Calculated properties

We ran GGA-PBE on a two-dimensional crystal of tin selenide and found that its ionization potential is 4.3 eV.
We ran GGA-PBE on Pb₂OFCl (space group Cmme, #67) (+2.4% biaxial strain in the (001) plane) and found that its volume per atom is 23 Å^3/atom. Experiment gives unstrained Pb2OFCl (Cmme) a volume of 20.55 Å³/atom (diffraction).
When a sheet of WS2 (+0.75% biaxial strain in its plane) is calculated with r²SCAN (remark: without LO-TO splitting), the highest optical phonon frequency at Γ is 432 1/cm.
We ran GGA-PBEsol on Ta₂NbN₃ (space group Imm2, #44) (+2.4% uniaxial strain along [001]) and found that its longest Nb bond length in the first coordination shell is 2.260 Å and its mean ε_trans is -0.485 %.
We ran MACE-MPA-0 (machine-learned potential) on MnMoGe₂ (space group P2₁, #4) (+2% biaxial strain in the (001) plane) and found that its E_strained − E_unstrained is 8.110 meV atom⁻¹ and its average in-plane stress (σ_xx + σ_yy)/2 (tensile > 0) is 4.204 GPa.
We ran r²SCAN on ZrVSiN (space group R3m, #160) and found that its formation energy from the elements is -0.9 eV atom⁻¹.
When MgCdTe₂ (space group R3m, #160) (-2% biaxial strain in the (0001) plane) is calculated with GGA-PBE, the calculated band gap E_g is 1.4 eV.
We ran GGA-PBEsol on Ta₂CSi (space group R-3m, #166) and found that its electronic DOS in a window of about ±0.2 eV centered on the Fermi energy is 0.645 states/eV per atom and its average Fermi velocity is 5.169 10⁵ m/s.
When W₂BSi (space group P-6m2, #187) (on the lattice of W2CSi) is calculated with PET-MAD-S 1.6 (machine-learned potential), the G_H is 150.7 GPa, the E_VRH is 384.0 GPa, the C11 is 430.2 GPa, the C12 is 182.8 GPa, the C13 is 222.7 GPa and the C33 is 438.5 GPa.
When MoSiC₂ (space group P3m1, #156) (+1.5% biaxial strain in the (0001) plane) is calculated with r²SCAN, the lattice strain perpendicular to the (0001) planes is -0.927 %.
When Ti₂GaAl (space group Cmmm, #65) (+0.75% biaxial strain in the (100) plane) is calculated with r²SCAN, the electronic DOS in a window of about ±0.2 eV centered on the Fermi energy is 0.718 states/eV per atom and the average Fermi velocity is 3.713 10⁵ m/s.
We ran PET-OMat-S+D3(BJ) (machine-learned potential) on SnGeSiN₄ (space group Cm, #8) (remark: without LO-TO splitting) and found that its highest optical phonon frequency at Γ is 814 1/cm.
When 1T-tantalum diselenide (space group P-3m1, #164) (at 2 GPa) is calculated with DFT-LDA, the electronic DOS in a window of about ±0.2 eV centered on the Fermi energy is 0.455 states/eV per atom and the average Fermi velocity is 6.218 10⁵ m/s.
We ran GGA-PBE on a sheet of HfTaSe4 and found that its electronic DOS in a window of about ±0.2 eV centered on the Fermi energy is 0.357 states/eV per atom.
When Cd₂Zn₂S₃Se (space group P3m1, #156) is calculated with SevenNet-0 (machine-learned potential), the lowest ω_opt(Γ) (< 0 if imaginary) is 29.38 1/cm.
When Y₂ZrN₂S₂ (space group P-6m2, #187) is calculated with rSCAN, the calculated E_g^dir is 1.243 eV.
We ran GW (G0W0@LDA) on rhombohedral perovskite rubidium germanium iodide and found that its calculated band gap E_g is 1.5 eV.
When Sn (space group P63/mmc) is calculated with r²SCAN, the mass density is 5.578 g/cm3, the mean NN distance is 2.838 Å, the a is 4.635 Å, the lattice constant c is 15.20 Å and the mean distance d_avg of the 4 nearest atoms from the Sn site is 2.842 Å. Measurements on Sn (I41/amd) find a density of 7304 kg/m³ (293 K).
When Cd3B2Ge3C2 (space group P-6m2) (at 3 GPa) is calculated with SCAN, the electronic DOS in a window of about ±0.2 eV centered on the Fermi energy is 0.311 states/eV per atom.
We ran GGA-PBE on InAlO₃ (space group Cm, #8) (-1.5% uniaxial strain along [001]) and found that its electron effective mass is 0.26 m0.
We ran GGA-PBE on TiCrO₃ (space group R32, #155) (+1% biaxial strain in the (0001) plane) (remark: doubtful) and found that its electronic DOS in a window of about ±0.2 eV centered on the Fermi energy is 0.283 states/eV per atom and its spin polarization near the Fermi level is -77.84 %.
We ran GGA-PBEsol on CoRuNi (space group P3m1, #156) and found that its electronic DOS in a window of about ±0.4 eV centered on the Fermi energy is 1.383 states/eV per atom and its largest atomic spin magnetic moment is 1.466 Bohr magnetons.
When Au₃In₃N₂Sb₂ (space group P4mm, #99) (at 2 GPa) is calculated with GGA-PBEsol, the volume per atom is 20 Å^3/atom.
We ran rev-vdW-DF2 on WMo₃Te₈ (space group Pmm2, #25) (-1% uniaxial strain along [001]) (remark: doubtful) and found that its electron effective mass is 0.48 m0.
When Ti2PdZn (space group P4/mmm) (-1% biaxial strain in the (001) plane) is calculated with MACE-MPA-0 (machine-learned potential), the volume per atom is 16 Å^3/atom.
When wurtzite ZnO (space group P63mc) (-1.6% biaxial strain in the (0001) plane) is calculated with GGA-PBE (remark: without LO-TO splitting), the highest optical phonon frequency at Γ is 561 1/cm. Experiment gives unstrained ZnO (P63mc) a highest zone-centre phonon of 551.7 cm⁻¹ (single crystal, 10 K, inelastic neutron scattering).
We ran GGA-PBEsol on Li₂CdPd (space group Fm-3m, #225) and found that its electronic DOS in a window of about ±0.2 eV centered on the Fermi energy is 0.318 states/eV per atom.
We ran GGA-PBEsol on 3C-gallium phosphide (+1% biaxial strain in the (110) plane) and found that its lowest ω_opt(Γ) (< 0 if imaginary) is 347.0 1/cm.
When In5Ga2P4As3 (space group R3m) is calculated with PET-OMat-S (machine-learned potential) (remark: without LO-TO splitting), the highest optical phonon frequency at Γ is 317 1/cm.
We ran GGA-PBEsol on Pd₂Ni₂SiGe₃ (space group Pm, #6) (+2% biaxial strain in the (001) plane) and found that its calculated band gap E_g is 0.0 eV.
When Y₃ReB₇ (space group Cmcm, #63) (-0.8% biaxial strain in the (001) plane) is calculated with GGA-PBEsol, the volume per atom is 11 Å^3/atom. As measured, unstrained Y3ReB7 (Cmcm) has a volume of 11.86 Å³/atom (diffraction).
We ran GGA-PBE on aluminum nitride (space group F-43m, #216) (remark: without LO-TO splitting) and found that its highest optical phonon frequency at Γ is 637 1/cm. Experiment gives AlN (F-43m) a highest zone-centre phonon of 646 cm⁻¹ (film, infrared spectroscopic ellipsometry).